We ran hybrid DFT (HSE06) on a N_O center (site 6 of 6) in SnFeLaCaO₆ [Pc, #7] (sublattice concentration 1/24) (remark: not the ground state) and found that its energy of substitution is 5.12 eV.
We ran DD-r²SCANH on a Be_Te center in tellurium(VI) oxide [R-3c, #167] (sublattice concentration 1/8) (remark: doubtful) and found that its theoretical widest gap in the density of states around EF is 1.836 eV. When undoped TeO3 (VF3-type rhombohedral (phase I, beta-TeO3), R-3c) is measured, the band gap is 3.25 eV (powder).
We ran SevenNet-l3i5 (machine-learned potential) on a neutral Hᵢ center in elemental silicon [P222₁, #17] (72 atoms per supercell, pure elements as reference) and found that its E_f is 0.44 eV.
When FeCo [Pm-3m, #221] is calculated with PBEsol+SOC, the electronic density of states near the Fermi level (within about 0.2 eV) is 0.839 states/eV per atom, the largest single-site spin moment (m_max) is 2.679 μB and the max. abs. orbital moment on a single atom is 0.065 μB. As measured, it has an ordered moment of 3 μB (B2, for Fe, ordered alloy, approximate value, polarised neutron diffraction).
When orthorhombic CrEuO₃ is calculated with hybrid DFT (HSE06) (remark: not the ground state), the largest single-site spin moment (m_max) is 6.005 μB.
We ran r²SCAN+D3(BJ) on a freestanding sheet of ordered HfS₀.₅Se₁.₅ [P2/m, #10] (1L) and found that its cleavage energy is 0.33 J m⁻².
When a Na_Zn center in wurtzite zinc monoxide (sublattice concentration 1/18) is calculated with DFT (r2SCAN), the energy of substitution is 1.62 eV.
When GdPd2Si [Pnma] is calculated with DFT (r2SCAN), the net spin moment is 1.81 μB per atom.